First-principles data

Compound	Symmetry	System	experiment	Theory	Mean atomic volume [Å³ per atom]
GeSiO4	Cmmm	-1.2% uniaxial strain along [100]	-	DFT (PBE)	8.8
ordered Si0.5Ge0.25Sn0.25	P3m1, No. 156	-	-	rVV10	24.9
BP (boron phosphide)	Fmm2, No. 42	-	BP (F-43m): volume 11.77 Å³/atom (diffraction)	DFT-LDA	15.9
In2Al3BN6	P3m1, No. 156	-	-	MACE-MPA-0 (machine-learned potential)	11.5
ordered Hf0.75Zr0.25O2	Pmm2, No. 25	-	-	MACE-MPA-0 (machine-learned potential)	11.4
ordered MgCl1.5Br0.5	P-6m2, No. 187	-	-	PET-OMAD-S+D3(BJ) (machine-learned potential)	25.6
TiCu2Al	P4/mmm	-	TiCu2Al (Fm-3m): volume 13.66 Å³/atom (diffraction)	RPBE	14.5
Hf2WC3	I4/mmm, No. 139	-	-	optB88-vdW	11.7